First-principles data

Crystal & Symmetry & Method & net spin moment [μB per atom] & experimental value \\
\hline
MoPO4 & Cmcm & r2SCAN & 0.00 & - \\
tetragonal MgSr$_{2}$TeO$_{6}$ & - & r2SCAN & 0.00 & - \\
SrLi$_{2}$SiS$_{4}$ & I$\bar{4}$2m & r2SCAN+rVV10 & 0.00 & - \\
HfMgK$_{2}$Se$_{4}$ & P2/c & r2SCAN+rVV10 & 0.00 & - \\
rock-salt NaCl & Fm-3m & r2SCAN+rVV10 & 0.00 & - \\
La2Co2O3Se2 & I4/mmm & r2SCAN & 0.00 & - \\
Al$_{4}$Nb & I4/m & r2SCAN & 0.00 & - \\
ordered K$_{1.5}$Na$_{0.5}$PtAs$_{2}$ & Pc & r2SCAN+rVV10 & 0.00 & - \\
ordered CrSe$_{0.75}$S$_{0.25}$ & P2 & r2SCAN & 0.00 & - \\
FeBaO$_{3}$ & R3m & r2SCAN & 0.00 & FeBaO3 (cubic perovskite, Pm-3m): saturation moment per atom = 0.7 μB (powder, in a saturating field, magnetisation) \\
NiO$_{3}$H$_{3}$ & P1 & r2SCAN+U+rVV10 & 0.14 & - \\
Nb$_{3}$TeI$_{4}$Br$_{3}$ & P3m1 & r2SCAN+rVV10 & 0.00 & - \\